Simulation summary

With DFT (r2SCAN), we obtain for tetragonal LaRu2P2 (space group I4/mmm, #139) (nonmagnetic calculation) a bulk modulus K of 126 GPa. In experiments on LaRu2P2 (ThCr2Si2-type tetragonal (uncollapsed), I4/mmm), the bulk modulus is 105 GPa (single crystal, high-pressure single-crystal x-ray diffraction).

Calculations on tetragonal xenon(II) fluoride (space group I4/mmm, #139) with r²SCAN+D4 yield a cell volume per atom of 21 Å³ per atom.

With hybrid DFT (HSE06), we obtain for stillwellite-type lead borophosphate a calculated Eg^dir of 6.11 eV, a calculated electronic band gap Eg with SOC included of 5.41 eV, a crystallographic density Dx of 5.69 g/cm³ and an energy relative to competing phases of -5 meV per atom.

With r²SCAN+U, we obtain for Cs5Co3O8 (space group I-4) (remark: the magnetic order is undecided) a site magnetic moment (max.) of 2.88 Bohr magnetons, a magnetic polarization J of 0.21 T and a min(E_non-FM) − EFM of -241 meV per magnetic atom.

With DFT (r2SCAN), we obtain for cubic manganese(II) molybdate (space group F-43m, #216) a crystallographic density Dx of 2.20 g/cm³, an energy relative to competing phases of 83 meV per atom and a cohesive energy of the solid of 5.45 eV per atom. Experiment gives MnMoO4 (α, C2/m) a density of 4.05 g/cm³ (297 K, pycnometry).

Calculations on orthorhombic cobalt(IV) oxide (space group Pnma, #62) with r²SCAN+rVV10 yield a site magnetic moment (max.) of 0.60 Bohr magnetons, a magnetic polarization J of 0.00 T, a magnitude of the spin polarisation P at the Fermi energy of 0.0 % and a min(E_non-FM) − EFM of -17 meV per magnetic atom.

With PBE+U, we obtain for Co2Mn3F10 (space group C2/m) a calculated electronic band gap of 3.1 eV.

Calculations on cubic Na2MnIn (space group F-43m, #216) with r²SCANh yield a crystallographic density Dx of 3.83 g/cm³.

Calculations on CsCu4Sb2 (space group R-3m) with r²SCAN+rVV10 yield a crystallographic density Dx of 6.81 g/cm³, an energy relative to competing phases of 34 meV per atom, a cohesive energy of the solid of 3.43 eV per atom and a total DOS at the Fermi energy of 0.24 per eV per atom.

Calculations on triclinic MoCl3·H2O (space group P-1, #2) with DFT (PBE) yield a cell volume per atom of 20 Å³ per atom.

With DFT (r2SCAN), we obtain for tetragonal Ni4Sb (space group I4/m, #87) a rigidity modulus of 59 GPa and a modulus of elasticity of 162 GPa.

Calculations on cubic magnesium fluorozirconate with r²SCAN+rVV10 yield a formation energy from the elements of -4.0 eV per atom.

With DFT (r2SCAN), we obtain for tetragonal Ba2Mn2CuAlAs4 (space group P-4m2, #115) a formation energy from the elements of -0.9 eV per atom.

Calculations on monoclinic ZnBe3ReN5 (space group P21, #4) with r²SCAN+rVV10 yield a crystallographic density Dx of 6.12 g/cm³, an energy relative to competing phases of 58 meV per atom and a cohesive energy of the solid of 5.18 eV per atom.

Calculations on orthorhombic TiCl2F (space group Immm, #71) (element: Ti) with PBEsol+U+V (U and V by linear response) yield a PBEsol+U+V max. site moment of 0.69 Bohr magnetons.

Calculations on tetragonal ZnInAlTe4 (space group I-4, #82) with hybrid DFT (HSE06) yield a calculated electronic band gap of 1.8 eV.